{"compound": "HfNb2C2", "space_group": "R-3m", "method": "DFT (PBEsol)", "near-Fermi-level density of states (DOS, window half-width ≈ 0.2 eV) [states/eV per atom]": 0.283, "modulus of rigidity (Hill average) [GPa]": 136.1, "Young's modulus (Voigt–Reuss–Hill average) [GPa]": 343.1, "second-order elastic constant C11 [GPa]": 447.6, "second-order elastic constant C12 [GPa]": 122.7, "second-order elastic constant C13 [GPa]": 138.6}
{"compound": "Ni2AgGe", "space_group": "#123", "method": "r2SCAN+rVV10", "near-Fermi-level density of states (DOS, window half-width ≈ 0.2 eV) [states/eV per atom]": 0.676, "mean carrier speed at the Fermi energy [10⁵ m/s]": 3.349}
{"compound": "Ta3WMo2", "space_group": "#123", "method": "hybrid DFT (HSE06)", "near-Fermi-level density of states (DOS, window half-width ≈ 0.2 eV) [states/eV per atom]": 0.607}
{"compound": "ZrTi2S5Se", "space_group": "#156", "method": "vdW-DF3-opt2", "near-Fermi-level density of states (DOS, window half-width ≈ 0.2 eV) [states/eV per atom]": 0.159}
{"compound": "WMoRu2", "space_group": "#139", "method": "DFT (r2SCAN)", "near-Fermi-level density of states (DOS, window half-width ≈ 0.2 eV) [states/eV per atom]": 0.980, "mean carrier speed at the Fermi energy [10⁵ m/s]": 5.795, "orientationally averaged unscreened plasma frequency [eV]": 8.588, "basal-plane Drude plasma energy ħω_p [eV]": 8.927, "free-carrier plasma energy in the c direction [eV]": 7.868, "directionally averaged resistivity–mean free path product [10⁻¹⁶ Ω m²]": 4.642}
{"compound": "ZnLaPtAu", "space_group": "#160", "system": "on the lattice of MgLaPtAu", "method": "revTPSS", "near-Fermi-level density of states (DOS, window half-width ≈ 0.2 eV) [states/eV per atom]": 0.453, "mean carrier speed at the Fermi energy [10⁵ m/s]": 6.083}
{"compound": "W7Ag", "space_group": "C2/m", "method": "r2SCAN+SOC", "near-Fermi-level density of states (DOS, window half-width ≈ 0.2 eV) [states/eV per atom]": 0.381}
{"compound": "hcp nickel", "space_group": "#194", "system": "+3% shear strain between [1-100] and [11-20]", "method": "LDA (VWN)", "near-Fermi-level density of states (DOS, window half-width ≈ 0.2 eV) [states/eV per atom]": 1.982, "mean carrier speed at the Fermi energy [10⁵ m/s]": 2.002, "spin polarisation in the vicinity of the Fermi level [%]": -82.21, "maximum local spin moment [μB]": 0.642, "observed": "unstrained Ni (Fm-3m): ordered moment 0.62 μB (for Ni, neutron scattering)"}
{"compound": "RhIrCu4", "space_group": "P4/mmm", "method": "BEEF-vdW", "near-Fermi-level density of states (DOS, window half-width ≈ 0.2 eV) [states/eV per atom]": 1.034}
{"compound": "TiZnAl", "space_group": "P-6m2", "method": "DFT (LDA)", "near-Fermi-level density of states (DOS, window half-width ≈ 0.2 eV) [states/eV per atom]": 0.444, "mean carrier speed at the Fermi energy [10⁵ m/s]": 3.544}
{"compound": "CaRu2GeAs", "space_group": "#107", "method": "optB86b-vdW", "near-Fermi-level density of states (DOS, window half-width ≈ 0.2 eV) [states/eV per atom]": 0.561}
{"compound": "AuAsTe4", "space_group": "#12", "system": "+1.5% uniaxial strain along [100], other dimensions held", "method": "hybrid DFT (HSE06)", "near-Fermi-level density of states (DOS, window half-width ≈ 0.2 eV) [states/eV per atom]": 0.488}
{"compound": "Y2PdAg", "space_group": "Fm-3m", "method": "DFT (r2SCAN)", "near-Fermi-level density of states (DOS, window half-width ≈ 0.2 eV) [states/eV per atom]": 0.665, "mean carrier speed at the Fermi energy [10⁵ m/s]": 5.733}
{"compound": "V3InO6", "space_group": "#146", "method": "DFT (r2SCAN)", "near-Fermi-level density of states (DOS, window half-width ≈ 0.2 eV) [states/eV per atom]": 0.293, "spin polarisation in the vicinity of the Fermi level [%]": 100, "maximum local spin moment [μB]": 1.687}
{"compound": "TiCu2", "space_group": "#129", "method": "LDA (VWN)", "near-Fermi-level density of states (DOS, window half-width ≈ 0.2 eV) [states/eV per atom]": 0.510}
{"compound": "NbRuIrCo", "space_group": "#47", "method": "optB88-vdW", "near-Fermi-level density of states (DOS, window half-width ≈ 0.2 eV) [states/eV per atom]": 0.894, "mean carrier speed at the Fermi energy [10⁵ m/s]": 4.017}
{"compound": "CdGa3", "space_group": "#123", "system": "on the lattice of MgGa3", "method": "hybrid DFT (HSE06)", "near-Fermi-level density of states (DOS, window half-width ≈ 0.2 eV) [states/eV per atom]": 0.282, "mean carrier speed at the Fermi energy [10⁵ m/s]": 16.60}
{"compound": "NiGaO3", "space_group": "#194", "system": "+1% biaxial strain in the (11-20) plane, other dimensions held", "method": "DFT (PBEsol)", "near-Fermi-level density of states (DOS, window half-width ≈ 0.2 eV) [states/eV per atom]": 0.258, "spin polarisation in the vicinity of the Fermi level [%]": 99.21, "maximum local spin moment [μB]": 0.772, "elastic strain energy [meV atom⁻¹]": 2.533, "average in-plane stress (tensile positive) [GPa]": 3.994}
{"compound": "Zr3C2N", "space_group": "#164", "method": "r2SCAN-L", "near-Fermi-level density of states (DOS, window half-width ≈ 0.2 eV) [states/eV per atom]": 0.178}
{"compound": "YNi4Sn", "space_group": "Cmmm", "method": "DFT (LDA)", "near-Fermi-level density of states (DOS, window half-width ≈ 0.2 eV) [states/eV per atom]": 0.740}
{"compound": "LaN2", "space_group": "#15", "method": "GAM", "near-Fermi-level density of states (DOS, window half-width ≈ 0.2 eV) [states/eV per atom]": 0.659}
{"compound": "TiWCu2Ge4", "space_group": "#99", "method": "DFT (PBEsol)", "near-Fermi-level density of states (DOS, window half-width ≈ 0.2 eV) [states/eV per atom]": 0.324, "modulus of rigidity (Hill average) [GPa]": 76.82, "Young's modulus (Voigt–Reuss–Hill average) [GPa]": 197.4, "second-order elastic constant C11 [GPa]": 229.1, "second-order elastic constant C12 [GPa]": 136.2, "second-order elastic constant C13 [GPa]": 104.8}
{"compound": "Pt2CdAl", "space_group": "#123", "method": "PBEsol+SOC", "near-Fermi-level density of states (DOS, window half-width ≈ 0.2 eV) [states/eV per atom]": 0.294}
{"compound": "CaTiPt2Al", "space_group": "#119", "method": "DFT (r2SCAN)", "near-Fermi-level density of states (DOS, window half-width ≈ 0.2 eV) [states/eV per atom]": 0.820}